First-principles data

Q: What does PET-OMat-S (machine-learned potential) give for Zn2SeTe in Pmc21?
A: The G_VRH is 23.95 GPa, the E_VRH is 61.52 GPa, the Poisson's ratio (Voigt–Reuss–Hill average) is 0.284, the longitudinal sound speed in the polycrystalline material is 3.879 km/s, the polycrystalline transverse sound velocity is 2.130 km/s and the Debye temperature ΘD from the average sound velocity is 237.0 K.

Q: What does DFT (r2SCAN) give for Tl2ZrF6 in P-3m1 (+2% biaxial strain parallel to (0001))?
A: The average ε∞ is 2.869, the long-wavelength refractive index n∞ averaged over polarisation directions is 1.694 and the double refraction (ne − no) is -0.038.

Q: What does DFT (r2SCAN) give for AlB2N2P in I-4m2 (+1.5% uniaxial strain parallel to [110])?
A: The a-axis length is 2.997 Å, the cell length c is 12.59 Å, the ρ_calc is 3.160 g cm⁻³, the ⟨dNN⟩ is 1.780 Å, the shortest B–X distance (X in the first shell) is 1.727 Å and the longest center-to-vertex distance in the B coordination polyhedron is 1.909 Å.

Task: estimate the DFT (r2SCAN) result for Pd2AgZn in P4/mmm.
Answer: ρλ product along [001] 11.68 10⁻¹⁶ Ω m²

Task: estimate the DFT (r2SCAN) result for Cs4KF5 in I4.
Answer: heat of formation -2.9 eV atom⁻¹

Q: What does hybrid DFT (HSE06) give for Ga2NP in P3m1 (+1.2% biaxial strain in the (10-10) plane) (remark: doubtful: the average over energy may be far from the value at the Fermi level itself, and can even change the other way)?
A: The average DOS within approximately ±0.2 eV of the Fermi level is 0.046 states/eV per atom.

Q: What does DFT-PBEsol give for Ta2AuAl in Cmm2 (on the lattice of Ta2AuZn)?
A: The mean free path of electrons at 300 K is 7.363 nm.

Task: estimate the HSE06+D3(BJ) result for Ti2SSe2Te in P3m1.
Answer: lowest optical phonon frequency at Γ (imaginary shown as negative) 39.99 1/cm

Task: estimate the rVV10 result for MgS in C2/m.
Answer: highest Γ-point phonon frequency of the simulation cell 362.3 1/cm

Q: What does PET-OMat-S+D3(BJ) (machine-learned potential) give for SbSeI (antimony selenide iodide) in P63mc (remark: without LO-TO splitting)?
A: The highest Γ-point phonon frequency is 201 1/cm.
In the lab, SbSeI (Pnma) shows a highest zone-centre phonon of 207 cm⁻¹ (film, Raman).

Task: estimate the hybrid DFT (HSE06) result for SnCdSe2 in P-4m2.
Answer: lowest optical phonon frequency at Γ (imaginary shown as negative) -50.57 1/cm

Q: What does hybrid DFT (HSE06) give for SrHfO3 (strontium hafnium oxide) in R-3c (remark: doubtful: it includes the strain energy of another functional's geometry)?
A: The heat of formation is -3.5 eV atom⁻¹.
Experiment gives SrHfO3 (monoclinic) a formation enthalpy of -1827 kJ/mol, or -3.787 eV/atom.

Task: estimate the DFT-PBEsol result for Hf2ZrTiN4 in Cmmm (remark: doubtful: the k-mesh, or the interpolation on it, may be too coarse).
Answer: average DOS within approximately ±0.2 eV of the Fermi level 0.378 states/eV per atom

Q: What does DFT-PBEsol give for Al3GaInN5 in Imm2?
A: The CBM effective mass is 0.37 m_0.

Q: What does DFT-PBEsol give for NiZnAl4 in I41/amd (remark: without LO-TO splitting)?
A: The highest Γ-point phonon frequency is 334 1/cm.

Task: estimate the DFT-PBEsol result for SrCaAgSb in F-43m (remark: doubtful: the gap is so narrow that the bands may be crossed or inverted).
Answer: calculated minimum direct band gap 0.152 eV

Q: What does DFT-PBEsol give for AgCuSn in P-6m2?
A: The average DOS within approximately ±0.2 eV of the Fermi level is 0.278 states/eV per atom, the Fermi-surface average of vF is 9.538 10⁵ m/s, the C11 is 131.3 GPa, the C12 is 112.0 GPa, the C13 is 60.81 GPa and the C33 is 120.6 GPa.

Q: What does DFT-PBEsol give for AlGa3S4 in C2?
A: The harmonic mean of the directional hole effective masses is 0.554 m_0.

Task: estimate the DFT (r2SCAN) result for CuPd2Sn in Fm-3m.
Answer: lowest optical phonon frequency at Γ (imaginary shown as negative) 123.3 1/cm

Task: estimate the hybrid DFT (HSE06) result for Na2CuSbS4 in I-42m (remark: without LO-TO splitting).
Answer: highest Γ-point phonon frequency 368 1/cm

Task: estimate the r2SCAN+SOC result for Ta4Nb4NiPd3 in I4mm (under 1.5 GPa).
Answer: average DOS within approximately ±0.4 eV of the Fermi level 0.753 states/eV per atom

Q: What does r2SCAN+D3(BJ) give for Be2TeS in P2/m?
A: The CBM effective mass is 0.48 m_0.

Task: estimate the DFT (r2SCAN) result for Ta3Nb5Au2 in Amm2 (at 4 GPa).
Answer: calculated bandgap energy 0.0 eV

Task: estimate the DFT (LDA) result for Si3Ge3N8 in Cc.
Answer: CBM effective mass 0.45 m_0

Task: estimate the r2SCAN0 result for Ca3V2O8 (tricalcium divanadate) in C2/m.
Answer: calculated bandgap energy 6.4 eV
When Ca3V2O8 (R3c) is measured, the optical gap is 3.5 eV (fundamental absorption boundary, optical absorption).

Q: What does PET-MAD-S 1.6 (machine-learned potential) give for SnGe2Pb2 in Imm2?
A: The heat of formation is 0.2 eV atom⁻¹.

Task: estimate the DFT (r2SCAN) result for Sr3BiBr3 in Pm-3m.
Answer: lowest optical phonon frequency at Γ (imaginary shown as negative) 40.57 1/cm

Q: What does PET-OMat-S (machine-learned potential) give for Cu2SnSiO6 in Pmm2 (remark: not the ground state)?
A: The lowest optical phonon frequency at Γ (imaginary shown as negative) is 26.55 1/cm.

Task: estimate the vdW-DF3-opt1 result for Ba2Y2AgAuSe2Te4 in Amm2.
Answer: CBM effective mass 0.61 m_0

Q: What does PET-OMat-S (machine-learned potential) give for zinc-blende CdSe in F-43m?
A: The average volume per atom is 30 Å³ per atom.
As measured, CdSe (P63mc) has a volume of 28.05 Å³/atom (diffraction).

Task: estimate the SOGGA result for MgCrO2 in P4/mmm (remark: not the ground state; without LO-TO splitting).
Answer: highest Γ-point phonon frequency 451 1/cm

Task: estimate the AM05 result for Zr3HfCN3 in P4mm.
Answer: average DOS within approximately ±0.2 eV of the Fermi level 0.315 states/eV per atom